Computed values

At the DFT-PBE level, a sheet of NiO (-1.6% uniaxial strain in its plane, at right angles to a shortest lattice vector) shows a density of states N(E) averaged over approximately EF ± 0.2 eV of 0.656 states/eV per atom, a spin polarisation near the Fermi level of -44.24 %, a largest atomic spin magnetic moment of 0.933 μ_B, an energy relative to the unstrained structure of 2.945 meV per atom and a 2D uniaxial stress σ (positive in tension) of -1.435 N/m.
At the LDA+SOC level, the W-Ir compound WIr (space group Pm-3m) (on the lattice of WAg) shows a density of states N(E) averaged over approximately EF ± 0.2 eV of 1.734 states/eV per atom and a mean Fermi speed of 3.748 10⁵ m/s.
According to vdW-DF2, TlSbGe2N4 (space group I-4) has a density of states N(E) averaged over approximately EF ± 0.2 eV of 0.506 states/eV per atom.
According to DFT-PBEsol, the Pt-Fe-Ni compound PtFeNi6 (space group Fm-3m) (+0.75% biaxial strain in the (001) plane) has a density of states N(E) averaged over approximately EF ± 0.2 eV of 1.153 states/eV per atom, a spin polarisation near the Fermi level of -68.40 %, a largest atomic spin magnetic moment of 2.972 μ_B, an energy relative to the unstrained structure of 1.041 meV per atom and a direction-averaged in-plane stress σip (positive for tension) of 2.032 GPa.
At the DFT (r2SCAN) level, the Co-Ru-Al compound CoRuAl2 (space group P4/mmm) shows a density of states N(E) averaged over approximately EF ± 0.2 eV of 0.461 states/eV per atom.
At the PBE+D3(BJ) level, the copper tin oxide CuSnO2 (space group P4mm) (-3% uniaxial strain along [100], other dimensions held) shows a density of states N(E) averaged over approximately EF ± 0.2 eV of 0.391 states/eV per atom, a mean Fermi speed of 3.686 10⁵ m/s and a σ (uniaxial, tension positive) of -5.628 GPa.
At the DFT (r2SCAN) level, TaWSe4 (space group P-6m2) (+1% biaxial strain in the (0001) plane) shows a density of states N(E) averaged over approximately EF ± 0.2 eV of 0.411 states/eV per atom.
According to DFT (r2SCAN), the zirconium molybdenum silicide Zr3MoSi4 (space group Pm) has a density of states N(E) averaged over approximately EF ± 0.2 eV of 0.484 states/eV per atom.
According to DFT-PBE, the gadolinium ruthenium nickel silicide GdRuNiSi2 (space group I-4m2) has a density of states N(E) averaged over approximately EF ± 0.2 eV of 0.525 states/eV per atom, a spin polarisation near the Fermi level of 1.16 % and a largest atomic spin magnetic moment of 6.802 μ_B.
At the DFT-PBEsol level, the zirconium vanadium silicide ZrVSi2 (space group Pmn21) shows a density of states N(E) averaged over approximately EF ± 0.2 eV of 0.644 states/eV per atom.
At the DFT-PBEsol level, the Mo-Ag compound Mo7Ag (space group C2/m) (+2% biaxial strain in the (001) plane) shows a density of states N(E) averaged over approximately EF ± 0.2 eV of 0.704 states/eV per atom, an energy relative to the unstrained structure of 14.57 meV per atom and a direction-averaged in-plane stress σip (positive for tension) of 7.564 GPa.
According to WC, the Ni-Cu-Al compound NiCu2Al (space group P2/m) has a density of states N(E) averaged over approximately EF ± 0.2 eV of 0.454 states/eV per atom and a mean Fermi speed of 5.334 10⁵ m/s.
According to DFT (LDA), HfMg (space group P-6m2) has a density of states N(E) averaged over approximately EF ± 0.2 eV of 0.729 states/eV per atom and a mean Fermi speed of 3.628 10⁵ m/s.
At the DFT-PBE level, the tantalum aluminum carbide Ta5Al2C3 (space group R-3m) shows a density of states N(E) averaged over approximately EF ± 0.2 eV of 0.213 states/eV per atom.
At the DFT (r2SCAN) level, ScNbH2 (space group Pmmm) (+3.6% biaxial strain in the (100) plane, other dimensions held) shows a density of states N(E) averaged over approximately EF ± 0.2 eV of 0.388 states/eV per atom.
At the PW91 level, the Co-Ag compound CoAg3 (space group Pmm2) (-1.5% uniaxial strain along [100]) shows a density of states N(E) averaged over approximately EF ± 0.2 eV of 0.928 states/eV per atom, a spin polarisation near the Fermi level of -70.62 % and a largest atomic spin magnetic moment of 1.793 μ_B.
At the GFN1-xTB (tight binding) level, tungsten trisulfide (space group Imma) (+1% biaxial strain in the (010) plane) shows a density of states N(E) averaged over approximately EF ± 0.2 eV of 0.508 states/eV per atom, an energy relative to the unstrained structure of 2.572 meV per atom and a direction-averaged in-plane stress σip (positive for tension) of 1.790 GPa.
At the DFT (r2SCAN) level, A15 Cr3Ge shows a density of states N(E) averaged over approximately EF ± 0.2 eV of 0.713 states/eV per atom.
According to LAK, TaSiC2 (space group P3m1) has a density of states N(E) averaged over approximately EF ± 0.2 eV of 0.173 states/eV per atom.
According to DFT (r2SCAN), B2 YZn has a density of states N(E) averaged over approximately EF ± 0.2 eV of 0.896 states/eV per atom, a mean Fermi speed of 3.899 10⁵ m/s, a Voigt–Reuss–Hill shear modulus of 38.85 GPa, a Young's modulus (Voigt–Reuss–Hill average) of 97.38 GPa, an elastic constant C11 of 101.1 GPa and an elastic constant C12 of 48.07 GPa. As measured, it has a C11 of 99.7 GPa (single crystal, single-crystal measurement) and a C12 of 46.5 GPa (single crystal, single-crystal measurement).
At the DFT (r2SCAN) level, the tantalum vanadium sulfide TaVS5 (space group I4mm) (at 4.5 GPa) shows a density of states N(E) averaged over approximately EF ± 0.2 eV of 0.483 states/eV per atom.
According to WC, MnFe2Ni3 (space group P4/mmm) has a density of states N(E) averaged over approximately EF ± 0.2 eV of 1.077 states/eV per atom, a spin polarisation near the Fermi level of 14.51 % and a largest atomic spin magnetic moment of 2.591 μ_B.
At the DFT-PBEsol level, the palladium cobalt silicide PdCoSi (space group P-62m) shows a density of states N(E) averaged over approximately EF ± 0.2 eV of 0.854 states/eV per atom.
At the DFT-PBE level, AlNbP2Cl2 (space group P2/m) (remark: doubtful) shows a density of states N(E) averaged over approximately EF ± 0.2 eV of 0.584 states/eV per atom.